Simulation summary

At the DFT-r2SCAN level, the neutral point defect Zr(Y) (site 2 of 3) in Y5ZrSb6 (C2/m, #12) (36 atoms per supercell) shows a density of states within about 0.4 eV of the Fermi energy of 0.325 states/eV per atom.

At the DFT-r2SCAN level, SnGeSSe(100) (Pmmn, #59) (4.0 Å thick) shows an electron affinity χ of 3.70 eV.

According to SCAN+rVV10, Ca3Co2O6 (R-3c, #167) has a largest local magnetic moment (spin contribution) of 2.927 Bohr magnetons. In experiments on Ca3Co2O6 (R-3c), the ordered moment is 5.1 μB (rhombohedral, single crystal, for Co, single-crystal magnetization).

At the DFT-r2SCAN level, the point defect Ce(Ba) in orthorhombic BaTiO3 (sublattice concentration 1/6) (remark: doubtful: the moment doesn't fit the electron count, so bands are partly filled on this k-mesh) shows a computed largest gap near EF of 1.828 eV and a computed ε(lowest unoccupied) − ε(highest occupied) of 0.000 eV. Measurements on undoped BaTiO3 (tetragonal, P4mm) find a band gap of 3.3 eV.